First-principles data

SevenNet-0 (machine-learned potential) run on Al6CuPt2 (space group #139) finished: E_form = -0.70 eV per atom
PBE run on ordered Ti0.5Zr0.5C (space group #123), (110)-oriented surface, film thickness 20.5 Å finished: surface formation energy = 1.44 J m⁻²
PBEsol run on InBiAsSb (space group #160), neutral As_{In} center, 28-atom supercell finished: density of states within about 0.4 eV of the Fermi energy = 0.527 states/eV per atom
PBE+D3(BJ) run on VSe2 (space group #164), two-dimensional structure, 3-layer slab finished: spin polarization near E_F = -5.12 %
PBEsol run on zinc blende ZnS (space group #216), (110)-oriented surface, film thickness 13.3 Å finished: E_vac − E_CBM = 3.72 eV [measured: electron affinity = 3.8 eV ((110) face, photoemission ionisation energy minus band gap)]
revPBE run on Rh2WTi (space group #123), Mo_{W} center, 25% Mo doping finished: density of states within about 0.4 eV of the Fermi energy = 0.920 states/eV per atom
r²SCAN run on InSc2N3 (space group #164), (10-10)-oriented surface, film thickness 5.6 Å finished: work function = 2.84 eV
SCAN run on NiPdSi4 (space group #166) finished: density of states within about 0.4 eV of the Fermi energy = 0.298 states/eV per atom
PBE+D3(BJ) run on ZrSrTe6 (space group #38) finished: volume = 29.0 Å^3/atom
PBE+D3(BJ) run on BiSbSTe2 (space group C2/m), sheet, 1 layer finished: E_form = -0.19 eV per atom
PBE+D3(BJ) run on ordered In0.5Ga0.5N (space group #156), neutral Ga_{i} center, 48-atom supercell (remark: doubtful: the moment doesn't fit the electron count, so bands are partly filled on this k-mesh) finished: calculated largest gap near E_F = 0.467 eV, calculated E_gap (HOMO-LUMO) = 0.000 eV [measured: In0.5Ga0.5N (alloy, wurtzite, P63mc): band gap = 1.75 eV (film, 295 K, optical absorption)]
r²SCAN run on δ′-NbN, (11-20)-oriented surface, film thickness 4.5 Å finished: density of states within about 0.2 eV of the Fermi energy = 0.647 states/eV per atom